rhombohedral MnSrO3 (space group R-3c, no. 167) by PBEsol (remark: not the ground state) => cell volume per atom 10.8 A^3/atom; vs observed: MnSrO3 (P63/mmc): volume 11.64 Å³/atom (diffraction)
Ni3Li (space group Pmm2) by r2SCAN => orbital moment m_orb of the most strongly magnetic element 0.044 μB, Poisson's ratio (Voigt–Reuss–Hill average) 0.312, polycrystalline longitudinal sound velocity 5.617 km s⁻¹, polycrystalline transverse sound velocity 2.934 km s⁻¹, Θ_D (elastic) 445.0 K
Co5Al2In (space group Cmmm) by PBEsol => net magnetization 0.56 Bohr magnetons per atom
SiGe4 (space group R-3m), at 1.5 GPa by r2SCAN => hole eff. mass (directional harmonic avg.) 0.092 m_e
monoclinic Ni5V (space group C2/m, no. 12) by vdW-DF-cx (remark: doubtful: it includes the strain energy of another functional's geometry) => formation energy per atom -0.19 eV per atom
hexagonal CuMgSb (space group P6_3/mmc, no. 194) by PET-MAD-S 1.6 (machine-learned potential) => lowest optical phonon frequency at Γ (imaginary shown as negative) -97.42 cm^-1
C15 Ir2Sc, lattice parameters set to UIr2 values by mBEEF => calculated electronic band gap 0.00 eV; vs observed: unstrained Ir2Sc (Fd-3m): band gap 0 eV (a metal, no gap)
triclinic SnBe2GePAs3 (space group P1, no. 1) by HSE06 => calculated E_g^dir 1.637 eV
GeTiO3 (space group P4mm), at 8 GPa by PBEsol => calculated E_g^dir 2.339 eV
tetragonal Cu2Rh5Mn (space group I4/mmm, no. 139), -0.8% isotropic strain within the (100) plane by r2SCAN => cell volume per atom 13.1 A^3/atom
monoclinic PtNi (space group P2/m, no. 10), +2% [001] uniaxial strain by HSE06 => calculated electronic band gap 0.00 eV; vs observed: unstrained Pt0.5Ni0.5 (alloy, disordered fcc, Fm-3m): band gap 0 eV (a metal, no gap)
monoclinic AuSbSe (space group C2/m, no. 12) by PBEsol => DOS near E_F (about ±0.2 eV) 0.270 states/eV per atom